Simulation summary

crystal & space group & case & theory & remark & result & lab value \\
\hline
Sc3N & R-3c & - & r2SCAN & - & calculated density 3.391 g/cm^3; average nearest-neighbor distance ⟨d$_{NN}$⟩ 2.252 Å; lattice constant a 5.668 Å; c lattice constant 15.72 Å; N-site bond length averaged over the 6 nearest neighbours 2.252 Å & - \\
GaAlY$_{2}$ScN$_{5}$ & No. 8 & - & SOGGA & doubtful & average electron effective mass 1.00 mₑ & - \\
Sr2LaRuO6 & P-1 & - & PBEsol & - & formation energy per atom -2.47 eV per atom & - \\
Cr$_{2}$FeSrO$_{8}$ & No. 164 & - & optB88-vdW+U & doubtful: the run may have ended in a false, metastable or unconverged electronic or spin state & mean density of states in a window of roughly ±0.4 eV centred on E$_{F}$ 0.233 states/eV per atom; DOS spin polarization near E$_{F}$ -99.97 %; largest on-site spin moment 4.037 μB & - \\
Zn$_{3}$PbSe$_{2}$Te$_{2}$ & No. 25 & - & PBEsol & - & calculated density 5.912 g/cm^3; average nearest-neighbor distance ⟨d$_{NN}$⟩ 2.584 Å; lattice constant a 4.199 Å; b-axis lattice constant 4.290 Å; c lattice constant 12.73 Å; Pb-site bond length averaged over the 4 nearest neighbours 3.006 Å & - \\
Sn$_{3}$AuNi$_{3}$ & No. 8 & - & PBEsol & - & average volume per atom 16.8 A^3/atom & - \\
CrMnSnO$_{6}$ & No. 149 & - & PBEsol+DMFT & - & maximum dynamically screened moment of a d shell in the paramagnetic state 2.907 μB; maximum instantaneous local moment of a d shell 3.109 μB & - \\
MoCrTa$_{2}$ & No. 123 & - & PBEsol & - & minimum optical phonon frequency ω$_{min}$ at the Γ point (imaginary modes negative) 138.7 cm⁻¹ & - \\
GaMo$_{2}$C & No. 187 & +2.25% shear, axes [1$\bar{1}$00] and [11$\bar{2}$0] & HSE06 & doubtful: the average over energy may be far from the value at the Fermi level itself, and can even change the other way & mean density of states in a window of roughly ±0.2 eV centred on E$_{F}$ 0.410 states/eV per atom & - \\
MnPbBaO$_{4}$ & No. 107 & - & HSE06 & - & total magnetic moment per atom 0.00 μ_B/atom & - \\
MnCrF6 & R-3 & on the lattice of CdCrF6 & r2SCAN-L & - & calculated E$_{gap}$ 0.00 eV & - \\
Cr$_{2}$La$_{3}$N$_{6}$ & No. 139 & ferromagnetic (110) planes stacked antiferromagnetically & r2SCAN & - & mean density of states in a window of roughly ±0.4 eV centred on E$_{F}$ 0.526 states/eV per atom; largest on-site spin moment 1.341 μB; E − E(FM start) 52.77 meV per Cr atom & - \\
MnCoO$_{2}$F$_{2}$ & No. 65 & - & rVV10 & not the ground state & formation energy per atom -1.78 eV per atom & - \\
Al7P2AsSb4 & R3m & - & GW (G0W0@HSE06) & - & calculated smallest valence-to-conduction band gap at the same k-point 1.435 eV & - \\
NiB$_{4}$ & No. 166 & under biaxial strain of -0.8% in the (0001) plane & PET-OMat-S (machine-learned potential) & - & average volume per atom 7.2 A^3/atom & - \\
ZnNi$_{6}$Mn & No. 187 & -3.6% strain applied along the [1$\bar{1}$00] axis & MACE-MPA-0 (machine-learned potential) & - & average volume per atom 11.3 A^3/atom & - \\
beta-W & - & +2% strain applied along the [111] axis & PBEsol & - & average volume per atom 16.0 A^3/atom & unstrained W (Pm-3n): volume = 16.42 Å³/atom (diffraction) \\
MnScC$_{2}$ & No. 129 & - & r2SCAN & doubtful & minimum optical phonon frequency ω$_{min}$ at the Γ point (imaginary modes negative) -120.1 cm⁻¹ & - \\
In2Ge & Fm-3m & - & SCAN & - & formation energy per atom 0.08 eV per atom & - \\
LaCaSe$_{2}$ & No. 123 & - & PET-MAD-S 1.6 (machine-learned potential) & without LO-TO splitting & maximum zone-center phonon frequency (no LO-TO splitting) 188 cm⁻¹ & - \\
InPd$_{3}$ & No. 221 & -0.8% strain applied along the [111] axis & LDA & - & calculated E$_{gap}$ 0.00 eV & - \\
Cd$_{2}$Fe$_{3}$B$_{2}$ & No. 65 & in the unit cell of Fe$_{3}$Al$_{2}$B$_{2}$ & r2SCAN & - & mean density of states in a window of roughly ±0.2 eV centred on E$_{F}$ 0.362 states/eV per atom; DOS spin polarization near E$_{F}$ -33.54 %; largest on-site spin moment 2.592 μB & - \\
PbLa$_{4}$AsTe$_{2}$ & No. 10 & - & HSE06 & - & calculated E$_{gap}$ 0.00 eV & - \\
Al$_{3}$NAs$_{2}$ & No. 164 & - & PET-OMAD-S (machine-learned potential) & - & minimum optical phonon frequency ω$_{min}$ at the Γ point (imaginary modes negative) -119.9 cm⁻¹ & - \\